| formula | space group | case | functional | remark | result | experiment |
|---|---|---|---|---|---|---|
| lutetium scandate | R3m | +3% uniaxial strain along [0001], other dimensions held | GGA-PBEsol | without LO-TO splitting | highest-frequency Γ mode without LO–TO splitting 587 cm^-1 | - |
| SnSiC2 | P3m1 | +2.4% biaxial strain in the (0001) plane, other dimensions held | GGA-PBEsol | - | average electron effective mass 0.37 m_e | - |
| 3R-LaCuO2 | - | -0.75% biaxial strain in the (0001) plane | GGA-PBE | - | volume 18.2 Å3/atom | unstrained LaCuO2 (R-3m): volume 18.10 Å³/atom (diffraction) |
| FePt2Ni | Cmmm | +1% biaxial strain in the (001) plane | GGA-PBEsol | - | volume 13.2 Å3/atom | - |
| zinc-blende ZnSe | F-43m | -1.5% biaxial strain in the (001) plane | Stillinger-Weber (force field) | - | volume 22.4 Å3/atom | unstrained ZnSe (F-43m): volume 22.76 Å³/atom (diffraction) |
| Hf4S2Se3Te3 | P3m1 | - | PBE+D3(BJ) | - | E_form -1.22 eV atom⁻¹ | - |
| dhcp aluminum | - | at 6 GPa | r²SCAN | - | volume change -5.621 % | - |
| geikielite (magnesium titanate) | - | at 2.5 GPa | HSE03 | - | calculated minimum vertical band gap 5.013 eV | MgTiO3 (R-3) at ambient pressure: band gap 3.7 eV (298 K) |
| MoVS2Se2 | P-6m2 | - | r²SCAN | - | near-Fermi-level density of states (DOS, window half-width ≈ 0.2 eV) 0.272 states/eV per atom; electron spin polarization in an energy window around E_F -45.91 %; largest local magnetic moment (spin contribution) 0.964 Bohr magnetons | - |
| germanium nitride | I-43d | - | GGA-PBEsol | without LO-TO splitting | highest-frequency Γ mode without LO–TO splitting 834 cm^-1 | Ge3N4 (Fd-3m): highest zone-centre phonon 856 cm⁻¹ (powder, Raman spectroscopy) |
| Ag2Cu3NiSn2 | Pm | -1.5% biaxial strain in the (100) plane | GGA-PBE | - | lattice constant a 4.969 Å; lattice parameter b 4.399 Å; cell parameter along the c axis 5.794 Å; density 9.211 g/cm³; mean nearest-neighbor separation 2.690 Å; min. Sn–1NN distance 2.674 Å | - |
| Pt3NiGe2Si2 | Pm | - | vdW-DF-cx | - | near-Fermi-level density of states (DOS, window half-width ≈ 0.2 eV) 0.287 states/eV per atom | - |
| fcc platinum | - | - | GGA-PBEsol | - | lattice constant a 3.916 Å; density 21.58 g/cm³; mean nearest-neighbor separation 2.769 Å | a = 3.91 Å (fcc, X-ray diffraction), density 21.5 g/cm³ (native platinum) |
| Al2PAs | R3m | - | r²SCAN | - | calculated minimum vertical band gap 2.627 eV | - |
| Sc2InGaO6 | R3 | - | GGA-PBEsol | - | bulk modulus B 185 GPa | - |
| Sr2HfNbO6 | P4/mmm | - | GGA-PBEsol | - | density 6.743 g/cm³; mean nearest-neighbor separation 2.190 Å; lattice constant a 4.053 Å; cell parameter along the c axis 8.133 Å; average of the 4 shortest interatomic distances from the Nb site 2.018 Å | - |
| Ni2PbSb3O8 | Ama2 | - | PBE+U | - | E_form -1.52 eV atom⁻¹ | - |
| Cd6S2SeTe3 | Cm | -2% biaxial strain in the (001) plane | DFT-LDA | - | calculated minimum vertical band gap 0.339 eV | - |
| Sc3InN4 | R-3m | +3.6% uniaxial strain along [1-100] | GGA-PBEsol | doubtful | average electron effective mass 0.40 m_e | - |
| K3Na2Br5 | I4/mmm | - | GGA-PBE | - | orientationally averaged effective hole mass (harmonic average) 1.497 m_e; G_H 8.35 GPa; Young's modulus E in the Hill approximation 21.10 GPa; elastic stiffness coefficient c11 25.13 GPa; elastic stiffness coefficient c12 13.11 GPa | - |
| LuPtSn2 | P4/mmm | - | GGA-PBE | doubtful: it includes the strain energy of another functional's geometry | E_form -0.56 eV atom⁻¹ | - |
| LaMnAu2 | P4/mmm | - | GGA-PBEsol | - | volume 20.1 Å3/atom | - |
| Sr2ZrSnO6 | P4/mbm | - | GGA-PBE | - | average electron effective mass 0.38 m_e | - |
| Na4NBr | P-6m2 | - | GGA-PBE | - | density 2.237 g/cm³; mean nearest-neighbor separation 2.649 Å; lattice constant a 4.494 Å; average of the 3 shortest interatomic distances from the Br site 2.595 Å | - |